We ran PBEsol+DMFT on full-Heusler MnRh2Ti and found that its calculated band gap is 0.00 eV.

When Re4S4Te3Se [R3m] is calculated with rMS-RPBEl (remark: doubtful: the gap is so narrow that the bands may be crossed or inverted), the calculated band gap is 0.03 eV.

We ran evGW0@r²SCAN on RbTlAu2I4 [I222] and found that its calculated band gap is 4.61 eV.

We ran HLE17 on RbIrSe2 [R-3m] (cell parameters taken from KIrSe2) and found that its calculated band gap is 1.37 eV.

We ran GLLB-SC on herzenbergite (SnS) (-0.75% axial strain in the [010] direction) and found that its calculated band gap is 1.54 eV. Experimentally, unstrained SnS (Pnma) has a band gap of 1.01 eV (powder, diffuse reflectance spectroscopy).

We ran r2SCAN on InScMo2O8 [P-3m1] and found that its calculated band gap is 2.98 eV.

When GeSe2 [R-3m] (cell parameters taken from PtSe2) is calculated with HSE12s, the calculated band gap is 0.00 eV. In the lab, unstrained GeSe2 (amorphous) shows an optical gap of 2.2 eV (optical absorption).

We ran DD-r²SCANH on OsSbS [P21/c] (on the lattice of FeSbS) and found that its calculated band gap is 1.88 eV. In the lab, unstrained OsSbS (P21/c) shows a band gap of 1.2 eV (powder, 300 K, handbook value).

When NaLiCdTiO4 [I-4] (-3% biaxial strain in the (001) plane) is calculated with HSE06, the calculated band gap is 4.51 eV.

We ran HSE06 on Fe2Rh [Fd-3m] and found that its calculated band gap is 0.00 eV.

We ran HSE06 on Al5C3N [P63mc] (-1% biaxial strain in the (0001) plane) and found that its calculated band gap is 1.71 eV. In the lab, unstrained Al5C3N (alloy, P63/mmc) shows a band gap of 2.2 eV.

When S [Cmme] is calculated with rVV10 (remark: doubtful: it relaxed to a cell whose proportions differ from the given one's by over 8%), the calculated band gap is 0.64 eV. In experiments on S (orthorhombic, Fddd), the band gap is 2.6 eV.